Simulation summary

Crystal  Symmetry  System  observed  Method  Remark  Result
Mg2CdZnTe4  P-4m2  -  -  WC  -  hole mass (harmonic mean over directions) 0.285 m_e; shear modulus (Hill average) 12.50 GPa; Young's modulus (Hill average) 33.99 GPa; elastic constant C11 63.34 GPa; elastic constant C12 24.09 GPa
Cs$_{2}$KNaOAt$_{2}$  Immm  -  -  HSE  doubtful  hole mass (harmonic mean over directions) 3.642 m_e
Cs$_{2}$AgBiBr$_{6}$ double perovskite  -  at a pressure of 2 GPa  Cs2AgBiBr6 (Fm-3m) at ambient pressure: Young's modulus 22.6 GPa, C11 44.52 GPa (single crystal, inelastic X-ray scattering), C12 19.4 GPa (single crystal, 293 K, Brillouin light scattering)  GGA-PBEsol  -  hole mass (harmonic mean over directions) 0.308 m_e; shear modulus (Hill average) 12.29 GPa; Young's modulus (Hill average) 33.21 GPa; elastic constant C11 67.52 GPa; elastic constant C12 22.18 GPa
NaAgPbSnCl$_{6}$  R3  -  -  LDA  -  hole mass (harmonic mean over directions) 4.545 m_e
Mg2CdHgZnS5  Cm  -  -  HSE  doubtful  hole mass (harmonic mean over directions) 0.553 m_e
CsLi$_{2}$Sb  R-3m  -  -  LDA (VWN)  -  hole mass (harmonic mean over directions) 0.299 m_e
Ca$_{2}$PBr  R-3m  -  -  LDA  -  hole mass (harmonic mean over directions) 0.630 m_e; shear modulus (Hill average) 26.76 GPa; Young's modulus (Hill average) 66.47 GPa; elastic constant C11 86.58 GPa; elastic constant C12 25.63 GPa
Mg$_{2}$SnGeO$_{6}$  R3  -  -  BLYP  -  hole mass (harmonic mean over directions) 2.034 m_e; shear modulus (Hill average) 73.59 GPa; Young's modulus (Hill average) 186.3 GPa; highest zone-centre vibration of the computed cell 606.8 cm⁻¹; energy of mixing from MgGeO3 and MgSnO3 in the R-3 structure 10.86 meV/atom; Poisson's ratio (Hill average) 0.266
Ca$_{8}$N$_{2}$P$_{2}$TeSe  Amm2  -  -  LDA  -  hole mass (harmonic mean over directions) 0.286 m_e
MgCd$_{4}$S$_{5}$  I-4m2  -  -  LDA  -  hole mass (harmonic mean over directions) 0.336 m_e
B1 TlCl  -  -  TlCl (Pm-3m): hole mass 0.98 m_e (along perpendicular to [100], polaron mass, X point, perpendicular to 100, cyclotron resonance)  WC  -  hole mass (harmonic mean over directions) 0.408 m_e
Zr₂SSeTe₂  R3m  -  -  r2SCAN+rVV10  -  hole mass (harmonic mean over directions) 0.516 m_e
ScAl5N6  P3m1  -  -  optB88-vdW  doubtful  hole mass (harmonic mean over directions) 1.389 m_e
Pb$_{3}$CdSSe$_{3}$  Imm2  -  -  r2SCAN+rVV10  -  hole mass (harmonic mean over directions) 0.234 m_e
Pb$_{2}$Cl$_{5}$F  I4mm  -  -  HSE  -  hole mass (harmonic mean over directions) 0.930 m_e
AgCu$_{2}$VSe$_{4}$  P-42m  -  -  GGA-PBEsol  -  hole mass (harmonic mean over directions) 0.572 m_e; shear modulus (Hill average) 17.58 GPa; Young's modulus (Hill average) 45.20 GPa; elastic constant C11 73.16 GPa; elastic constant C12 18.66 GPa
CrGaNb$_{2}$O$_{8}$  C2/m  -  -  GGA-PBEsol  doubtful  hole mass (harmonic mean over directions) 4.639 m_e
SrAg$_{2}$Se$_{2}$  P-3m1  -  -  optB88-vdW  -  hole mass (harmonic mean over directions) 0.240 m_e; shear modulus (Hill average) 17.30 GPa; Young's modulus (Hill average) 46.74 GPa; elastic constant C11 80.05 GPa; elastic constant C12 41.72 GPa
Sr$_{3}$SnSe$_{4}$  Cmmm  -  -  TM  -  hole mass (harmonic mean over directions) 0.769 m_e
RbNaAg2Te2  P-3m1  -  -  GGA-PBEsol  -  hole mass (harmonic mean over directions) 0.123 m_e; shear modulus (Hill average) 14.70 GPa; Young's modulus (Hill average) 37.42 GPa; elastic constant C11 78.35 GPa; elastic constant C12 31.78 GPa
K$_{2}$TlInBr$_{4}$  P2/m  -  -  r²SCAN  doubtful  hole mass (harmonic mean over directions) 1.536 m_e
Na$_{8}$Se$_{3}$O  Pm-3m  -  -  LDA  doubtful  hole mass (harmonic mean over directions) 1.213 m_e
Zn2SiO4  I-42m  -  -  vdW-DF  -  hole mass (harmonic mean over directions) 1.880 m_e; shear modulus (Hill average) 34.79 GPa; Young's modulus (Hill average) 93.07 GPa; elastic constant C11 138.3 GPa; elastic constant C12 85.62 GPa
LiCdSeCl  R3m  -  -  TASK  doubtful  hole mass (harmonic mean over directions) 0.453 m_e